{"compound": "SnZnPSb", "space_group": "Cc", "method": "PET-OMat-S (machine-learned potential)", "average volume per atom [Å³ per atom]": 27.6}
{"compound": "GaAlNi8Y4Ge6", "space_group": "I-42m", "method": "r2SCAN+rVV10", "average volume per atom [Å³ per atom]": 15.6}
{"compound": "CdCoO2", "space_group": "P4/mmm", "method": "r2SCAN", "average volume per atom [Å³ per atom]": 11.6}
{"compound": "Cs2TiF4Cl2", "space_group": "C2/m", "method": "PBEsol", "average volume per atom [Å³ per atom]": 26.5}
{"compound": "Co6TaZrSc4", "space_group": "I4/mmm", "method": "r2SCAN+rVV10", "average volume per atom [Å³ per atom]": 15.4}
{"compound": "AlB2-type uranium diboride", "method": "r2SCAN+D4+SOC", "average volume per atom [Å³ per atom]": 10.9, "expt.": "volume 11.28 Å³/atom (diffraction)"}
{"compound": "YKSiS4", "space_group": "P2_1", "method": "r2SCAN", "average volume per atom [Å³ per atom]": 24.8}
{"compound": "Ti2Ca2SO5", "space_group": "Fmm2", "method": "HSE06", "average volume per atom [Å³ per atom]": 14.0}
{"compound": "GaPt2Zr2", "space_group": "C2/c", "method": "r2SCAN", "average volume per atom [Å³ per atom]": 18.0}
{"compound": "RhPdO2", "space_group": "R-3m", "method": "PBEsol", "average volume per atom [Å³ per atom]": 11.8}
{"compound": "URe2", "space_group": "P63/mmc", "method": "PBEsol", "average volume per atom [Å³ per atom]": 17.6, "expt.": "volume 18.24 Å³/atom (diffraction)"}
{"compound": "Ga4Ag3PdSrBa", "space_group": "I2_12_12_1", "method": "PBEsol", "average volume per atom [Å³ per atom]": 21.5}